Within DFT-HSE06, RbAgPo [P4/nmm] is found to have a volume per atom of 35.8 Å^3/atom. InGa4P5 [I-4m2] was studied in DFT-HSE06, where its calculated direct band gap equals 2.154 eV and its hole eff. mass (directional harmonic avg.) equals 0.242 m₀. Within DFT-r2SCAN, RuPtO₄ [Cmmm] (under an applied pressure of 6 GPa) (remark: without LO-TO splitting) is found to have a top zone-centre optical mode of 766 cm-1. As measured, unstrained InP (zinc-blende, F-43m) has a band gap of 1.29 eV. Within CAM-B3LYP, zinc-blende InP ((110) biaxial strain, ε = -0.75%) is found to have a calculated energy gap of 3.79 eV. Within DFT-PBEsol, YAg₂Si₂ [I4/mmm] is found to have a DOS within ~0.2 eV of E_F of 0.206 states/eV per atom, a polycrystalline shear modulus in the Voigt-Reuss-Hill approximation of 60.33 GPa, a Young's modulus (Voigt–Reuss–Hill average) of 153.7 GPa, an elastic constant C11 of 176.0 GPa, an elastic constant C12 of 71.12 GPa and an elastic constant C13 of 83.59 GPa. Within DFT-PBEsol, ordered Sn₀.₆Si₀.₃Ge₀.₁ [R3m] (+1% axial strain along [112̄0] at fixed cross-section) is found to have a lowest zone-center optical phonon frequency (negative if imaginary) of 29.60 cm-1. PtPd₂ [P3̄m1] ((0001) in-plane biaxial strain of +3%, no out-of-plane cell relaxation) was studied in DFT-PBEsol, where its DOS within ~0.2 eV of E_F equals 2.064 states/eV per atom, its mean carrier speed at the Fermi energy equals 2.881 10⁵ m/s, its strain energy equals 39.33 meV atom⁻¹ and its mean in-plane stress (negative in compression) equals 13.01 GPa. MgCu2Ga [C2/m] was studied in DFT-PBEsol, where its lattice constant a equals 5.718 Å, its lattice constant b equals 5.747 Å, its cell length c equals 3.363 Å, its ρ_calc equals 6.647 g/cm³, its average nearest-neighbor distance ⟨d_NN⟩ equals 2.628 Å and its average distance between Ga and its 12 nearest neighbours equals 2.711 Å. Within DFT (LDA), CGeSi₄ [P3m1] is found to have a DOS within ~0.2 eV of E_F of 0.137 states/eV per atom. MgGa2Se4 [P-42m] was studied in DFT-PBEsol (remark: doubtful), where its mean high-frequency relative permittivity equals 6.983 and its long-wavelength index of refraction (isotropic average) equals 2.643. MoRu2Zn [Fm-3m] (at 10 GPa) was studied in DFT (LDA), where its volume per atom equals 13.0 Å^3/atom. Ti₂CO [R3m] was studied in DFT-PBEsol, where its lowest zone-center optical phonon frequency (negative if imaginary) equals 242.0 cm-1. When unstrained Ba3Nb2O8 (R-3m) is measured, the volume is 17.29 Å³/atom (diffraction). palmierite-type Ba₃Nb₂O₈ [R3̄m] ((101̄0) biaxial strain, ε = -1%) was studied in SevenNet-0 (machine-learned potential), where its volume per atom equals 18.1 Å^3/atom. Within PET-OMat-S (machine-learned potential), MoPt₃ [Pmmm] is found to have an enthalpy of formation of -0.28 eV per atom. GaAl₂BSb₄ [P3m1] was studied in PET-MAD-S 1.6 (machine-learned potential), where its polycrystalline shear modulus in the Voigt-Reuss-Hill approximation equals 34.01 GPa, its Young's modulus (Voigt–Reuss–Hill average) equals 85.11 GPa, its elastic constant C11 equals 100.5 GPa, its elastic constant C12 equals 34.91 GPa, its elastic constant C13 equals 26.92 GPa and its elastic constant C33 equals 138.0 GPa. Within MACE-MPA-0 (machine-learned potential), Sr2NbO4 [I4/mmm] (at 10 GPa) is found to have a lowest zone-center optical phonon frequency (negative if imaginary) of 99.54 cm-1.